Calculated properties

intermetallic Y2Ni5Cu5 [Pmmm, #47] by r2SCAN -> volume per atom 13.8 A^3/atom
Sc3As (scandium arsenide) [Pnma, #62] by r2SCAN -> volume per atom 21.8 A^3/atom
SrPtZn2Sn [Imm2] by r2SCAN -> volume per atom 21.8 A^3/atom
TbH2I [R-3m, #166] by r²SCAN+rVV10 -> volume per atom 17.8 A^3/atom
LiAg2PaS4 (lithium silver protactinium sulfide) [P2/m, #10] by r2SCAN -> volume per atom 20.2 A^3/atom
Ag2MgSiS4 [I-4, #82] by r2SCAN -> volume per atom 21.7 A^3/atom
intermetallic Y6Mn2In [Immm, #71] by r2SCAN -> volume per atom 27.6 A^3/atom
Ag2PbTiF8 (silver lead titanium fluoride) [P2/m, #10] by r2SCAN -> volume per atom 15.0 A^3/atom
RbNiPaSe3 [Cmcm] by r²SCAN+rVV10 -> volume per atom 26.1 A^3/atom
intermetallic ScPd2Al4 [Pnma, #62] by r2SCAN -> volume per atom 16.6 A^3/atom
intermetallic Rh5IrPd2 [I4/mmm, #139] by r2SCAN -> volume per atom 14.1 A^3/atom
In3Se4 [P-43m] by r²SCAN+rVV10 -> volume per atom 30.4 A^3/atom
intermetallic TiTa5Sn2 [P-4m2, #115] by r2SCAN -> volume per atom 18.4 A^3/atom
Ca2YRhO6 (calcium yttrium rhodium oxide) [P2_1/c, #14] by r2SCAN -> volume per atom 12.7 A^3/atom
intermetallic LaPt5 [P6/mmm, #191] by r2SCAN -> volume per atom 18.7 A^3/atom; vs lab value: volume = 18.42 Å³/atom (diffraction)
Mn2IBrCl2 [R3m, #160] by r²SCAN+U+rVV10 -> volume per atom 26.6 A^3/atom
HfMnGe (hafnium manganese germanide) [P4/nmm, #129] by r2SCAN -> volume per atom 16.8 A^3/atom
La2Ni2Sn [Cmmm] by r2SCAN -> volume per atom 22.9 A^3/atom
Sr2FeAlO6 (strontium iron aluminum oxide) [Fm-3m, #225] by r²SCAN+U -> volume per atom 10.8 A^3/atom
Zr2CoCuGe2 (zirconium cobalt copper germanide) [P3m1, #156] by r2SCAN -> volume per atom 16.0 A^3/atom
Ni2VGe (nickel vanadium germanide) [P2_1/m, #11] by r2SCAN -> volume per atom 12.3 A^3/atom
Sc8As3Se4S [R-3m, #166] by r2SCAN -> volume per atom 20.1 A^3/atom
intermetallic MnRh4In3 [P4/mmm, #123] by r2SCAN -> volume per atom 15.9 A^3/atom
Fe3NiRh2 [Cmmm] by r2SCAN -> volume per atom 12.8 A^3/atom